Computed values

Measurements on H2Mg (P42/mnm) at ambient pressure find a volume of 10.27 Å³/atom (diffraction). With PW91, we obtain for α-H2Mg (P = 7.5 GPa) a volume of 9.0 Å³ per atom.
In the lab, unstrained AuGa2 (Fm-3m) shows a volume of 18.57 Å³/atom (diffraction). Calculations on fluorite-type AuGa2 (-1.5% [001] uniaxial strain) with PBEsol yield a volume of 18.7 Å³ per atom.
Calculations on Al4NiOs3 [No. 229] with PBEsol yield a volume of 13.1 Å³ per atom.
With PET-OMat-S (machine-learned potential), we obtain for Al2BP3 [No. 119] (+1% [100] uniaxial strain) a volume of 17.7 Å³ per atom.
In experiments on ClLi (Fm-3m), the volume is 17.00 Å³/atom (diffraction). Calculations on rock-salt ClLi [No. 225] with PET-OMAD-S (machine-learned potential) yield a volume of 16.2 Å³ per atom.
Calculations on Ni3Si [Pm-3m] with PBE yield a volume of 10.8 Å³ per atom.
Measurements on unstrained SZn (F-43m) find a volume of 20.51 Å³/atom (diffraction). With Stillinger-Weber (force field), we obtain for zinc-blende SZn [No. 216] (-1.2% isotropic strain within the (001) plane) a volume of 19.6 Å³ per atom.
In experiments on Nb3Sn (Pm-3n), the volume is 18.33 Å³/atom (diffraction). With r2SCAN, we obtain for cubic Nb3Sn a volume of 18.7 Å³ per atom.
With SevenNet-0 (machine-learned potential), we obtain for AlMoNbTi [No. 216] a volume of 16.4 Å³ per atom.
As measured, LaS (Fm-3m) at ambient pressure has a volume of 25.08 Å³/atom (diffraction). Calculations on NaCl-type LaS (P = 1.5 GPa) with r2SCAN yield a volume of 25.1 Å³ per atom.
Calculations on ordered Cd0.25Hg0.75Te [No. 215] with LDA yield a volume of 33.5 Å³ per atom.
Calculations on C2TaTi [No. 160] with PET-OMat-S (machine-learned potential) yield a volume of 13.7 Å³ per atom.